DFT results

Zr-Pt-Ag compound ZrPt2Ag [P4/mmm] by mBEEF => calculated band gap 0.0 eV
V-Mo compound VMo4 [R-3m] by DFT (r2SCAN) => calculated band gap 0.0 eV
MoTlOCl4 [C2] by hybrid DFT (HSE06) => calculated band gap 1.8 eV
AgHg2GaSe2S2 [Fmm2] by TPSSh => calculated band gap 0.6 eV
Ag4SnSb (silver tin antimonide) [P4/mmm], +1.5% biaxial (110) strain at constant perpendicular cell length by DFT (r2SCAN) => calculated band gap 0.0 eV
Cu2AlBS4 [I-4], +0.8% isotropic strain within the (001) plane by DFT (PBEsol) => calculated band gap 1.7 eV
Zr3N4 (zirconium nitride) [R-3m], +1.6% biaxial (0001) strain at constant perpendicular cell length by GW (G0W0@HSE06) => calculated band gap 1.8 eV; vs observed: unstrained Zr3N4 (phase not stated): band gap 2.2 eV (approximate value)
ordered GaP0.5As0.5 [P3m1], +1% biaxial (0001) strain at constant perpendicular cell length by hybrid DFT (HSE06) => calculated band gap 1.6 eV; vs observed: unstrained GaP0.5As0.5 (alloy, F-43m): band gap 2.0 eV (300 K)
TiHfCAs [P63mc] by DFT (r2SCAN) => calculated band gap 0.0 eV
La6MoSe12 (lanthanum molybdenum selenide) [R-3] by DFT (r2SCAN) => calculated band gap 0.3 eV
Al2B3N5 [R3m], -2.25% isotropic strain within the (0001) plane by hybrid DFT (HSE06) => calculated band gap 3.7 eV
Tl3In2P3S3 [Pmm2] by DFT (r2SCAN) => calculated band gap 0.4 eV
Ti3MoRu4 [P4/mmm] by HISS => calculated band gap 0.0 eV
Hg3Se2S [Cm] by DFT (r2SCAN) => calculated band gap 0.0 eV
cinnabar-type HgTe by AM05 => calculated band gap 0.3 eV; vs observed: HgTe (phase not stated): band gap 0.0 eV (zero-gap material)
AgAlS2 (silver aluminum sulfide) [P3m1], -2.4% isotropic strain within the (11-20) plane by HSE12 => calculated band gap 3.0 eV; vs observed: AgAlS2 (I-42d): band gap 3.19 eV (the energy of the direct band-edge exciton, at 300 K, by thermoreflectance spectroscopy, on a single crystal)